DFT results

1. Pb3(B3O7)(NO3) (Pnma, orthorhombic): PBE+D3 cell parameter a 10.444 Å, cell length b 8.089 Å, c lattice constant 11.128 Å; vs experiment: a = 10.348, b = 7.891, c = 11.212 Å (293 K, diffraction, on the paper's own axes)
2. cryolite (Na3AlF6): RPBE enthalpy of formation -3.03 eV per atom; vs experiment: formation enthalpy = -3309.5 kJ/mol (cryolite, 298 K)
3. rock salt LiBr (Fm-3m, cubic): HSEsol (remark: of the electrons alone, at long wavelengths) n 1.83, birefringence Δn 0.000; vs experiment: refractive index = 1.784 (at 589 nm, 298 K)
4. Ga2SnGeS6 (Fdd2, orthorhombic): r²SCAN cohesive energy (Ec) 3.64 eV per atom
5. lakargiite (CaZrO3): rev-vdW-DF2 bulk modulus 157 GPa; vs experiment: bulk modulus = 154 GPa (GdFeO3-type perovskite, isothermal, from high-pressure compression)
6. EuPd2Si2 (I4/mmm, tetragonal): r2SCAN+rVV10 cell volume per atom 17.6 A^3/atom
7. BaSm2ZnO5 (Pnma, orthorhombic): HSEsol (remark: of the electrons alone, at long wavelengths) n 2.03, birefringence Δn 0.0237
8. hexagonal MnPtGa (P63/mmc, hexagonal): r2SCAN+rVV10 cell volume per atom 14.9 A^3/atom; vs experiment: volume = 15.08 Å³/atom (diffraction)
9. Sr2CuO2Cl2 (I4/mmm, tetragonal): r2SCAN+D3 (remark: in its own antiferromagnetic order) magnetic moment 0.00 μ_B/atom
10. BaH2 (Pnma): DFT-LDA cell volume per atom 16.9 A^3/atom; vs experiment: volume = 18.54 Å³/atom (diffraction)
11. kesterite Cu2ZnGeS4 (I-4, tetragonal): r2SCAN+D3 cell parameter a 5.278 Å, c lattice constant 10.467 Å; vs experiment: a = 5.342, c = 10.51 Å (X-ray diffraction)
12. α-BiTaO4: BLYP εs 46.0; vs experiment: BiTaO4 (phase not stated): static permittivity = 43.5 (ceramic, at microwave frequency)